Compound	Symmetry	Method	Volume per atom [Å³/atom]	experiment
post-perovskite CaPtO3	-	r2SCAN+D4	11.3	volume = 11.40 Å³/atom (diffraction)
chalcopyrite ZnGeP2	I-42d	OFR2	19.7	volume = 20.05 Å³/atom (diffraction)
orthorhombic chromium boride Cr3B4	Immm, no. 71	r2SCAN+rVV10	8.0	volume = 8.20 Å³/atom (diffraction)
cubic perovskite SrTiO3	-	revPBE	12.4	volume = 11.91 Å³/atom (diffraction)